DFT results

[GW (G0W0@LDA)] ordered Ge0.5Si0.5O2 [F-43m, no. 216], external pressure of 1.5 GPa: calculated band gap = 7.76 eV
[GGA-PBEsol] TiO2 [P6422], -1% biaxial strain in the (0001) plane: lattice constant a = 5.651 Å, lattice constant c = 6.353 Å, density = 2.264 g/cm³, mean distance to the nearest neighbour = 1.805 Å, shortest distance from O to its first shell of neighbours = 1.805 Å, longest distance from O to its first shell of neighbours = 1.805 Å; vs experimental value: unstrained TiO2 (phase not stated): density 4.24 g/cm³ (ceramic, true density)
[DFT-LDA] Ta2Nb2AsBi3 [C2, no. 5], +2% biaxial strain parallel to (001), zero out-of-plane strain: mean distance to the nearest neighbour = 2.734 Å, shortest distance from Bi to its first shell of neighbours = 2.796 Å, longest distance from Bi to its first shell of neighbours = 2.956 Å
[GGA-PBE] KLaSn2O6 [P4/mmm, no. 123], ε_biax = +0.5% in the (001) plane: strain normal to the (001) plane = -0.300 %
[DFT-LDA] W2MoNbS8 [P3m1, no. 156], external pressure of 4 GPa: volume = 16.3 Å³ per atom
[r2SCAN+D4] β-InSe, ε_biax = -0.8% in the (0001) plane: calculated band gap = 1.04 eV; vs experimental value: InSe (P63/mmc): band gap 1.34 eV (as the energy of the lowest free exciton, at 17 K, by optical absorption, on a single crystal)
[PET-OMat-S (machine-learned potential)] Cu3AsS4 [Pmn21], -1% biaxial strain in the (001) plane: energy relative to the unstrained cell = 1.724 meV/atom, mean in-plane stress, positive in tension = -1.469 GPa
[SevenNet-l3i5 (machine-learned potential)] PtCu2Al [Cmmm]: formation energy = -0.35 eV per atom
[GGA-PBEsol] Li3Ag3H5Br [P3m1, no. 156]: density of states within about 0.4 eV of the Fermi level = 0.076 states/eV per atom
[r²SCAN] 6H-SiC [P63mc] (remark: doubtful: it includes the strain energy of another functional's geometry): formation energy = -0.36 eV per atom; vs experimental value: formation enthalpy -0.386 eV per atom (6-layer polytype, at 298 K, by electromotive force measurements)
[r²SCAN] Mo4AlS8 [F-43m], +1.5% biaxial strain in the (001) plane: largest spin moment on one atom = 0.171 μB
[r²SCAN] ordered Ba0.5Sr0.5ZrO3 [Cmmm, no. 65]: lattice constant a = 8.285 Å, lattice constant b = 8.335 Å, lattice constant c = 4.198 Å, density = 5.766 g/cm³, mean distance to the nearest neighbour = 2.228 Å
[GGA-PBEsol] MnFeSi4 [I422, no. 97]: density of states within about 0.2 eV of the Fermi level = 0.491 states/eV per atom, spin polarisation near the Fermi level = 5.47 %, largest spin moment on one atom = 1.025 μB
[GGA-PBEsol] Co3Ag [I4/mmm, no. 139], FM state: density of states within about 0.4 eV of the Fermi level = 1.248 states/eV per atom, spin polarisation near the Fermi level = -75.32 %, largest spin moment on one atom = 1.790 μB
[GGA-PBE] ordered In0.5Sc0.5N [Cm, no. 8] (remark: doubtful: it includes the strain energy of another functional's geometry): formation energy = -0.77 eV per atom
[GGA-PBEsol] NaH6TeO6F [R3], -2.4% uniaxial strain along [0001]: calculated smallest direct gap = 3.747 eV
[GGA-PBEsol] ordered In0.5Ga1.5O3 [R3, no. 146], -1.5% [0001] uniaxial strain: energy relative to the unstrained cell = 1.977 meV/atom, uniaxial stress, positive in tension = -3.547 GPa
[AM05] InBSb2 [Cm]: volume = 21.6 Å³ per atom
[GGA-PBE] Cd4Zn2S5Te [P3m1, no. 156]: calculated band gap = 0.26 eV
[GGA-PBEsol] Ga3AsP2O12 [C2, no. 5], ε_biax = +0.8% in the (001) plane: calculated band gap = 3.71 eV
[GGA-PBE] cubic La2O3: lattice constant a = 11.40 Å, density = 5.841 g/cm³, mean distance to the nearest neighbour = 2.426 Å, shortest distance from La to another atom = 2.423 Å; vs experimental value: a = 11.42 Å (cubic, Mn2O3 type), density 5.898 g/cm³ (cubic)
[rVV10] TiNbI6 [Fm-3m, no. 225], external pressure of 1 GPa: calculated band gap = 0.00 eV
[PW91] Ir2NiAg2Cu7 [Pmm2]: density of states within about 0.4 eV of the Fermi level = 0.656 states/eV per atom
[GGA-PBE] ordered InAs0.5P0.5 [P-4m2, no. 115], +1% [001] uniaxial strain: lowest optical phonon at the zone centre (negative if imaginary) = 58.30 cm⁻¹
[DFT-LDA] ReSSe [P63mc], at 3 GPa: density of states within about 0.2 eV of the Fermi level = 0.714 states/eV per atom
[optB88-vdW] Pt2NI [P-4m2]: density of states within about 0.2 eV of the Fermi level = 0.439 states/eV per atom, mean Fermi velocity = 2.536 10⁵ m/s
[DFT-LDA] Sr2PbTiO6 [P4mm, no. 99]: electron effective mass = 0.33 electron masses
[PBEsol+U] ordered Mg0.5Zn0.5Se [P3m1, no. 156]: electron effective mass = 0.13 electron masses
[GGA-PBEsol] RuFe [R-3m, no. 166] (remark: not the ground state): magnetic moment = 0.98 μB per atom
[GGA-PBE] NaLaZr2O6 [Fm-3m, no. 225]: calculated band gap = 2.55 eV
[r2SCAN+rVV10] PtMoSe4 [P2/m, no. 10]: density of states within about 0.2 eV of the Fermi level = 0.551 states/eV per atom
[r2SCAN+D3(BJ)] P4S5 [P21/m], +3.6% shear strain between [100] and [010]: calculated smallest direct gap = 2.506 eV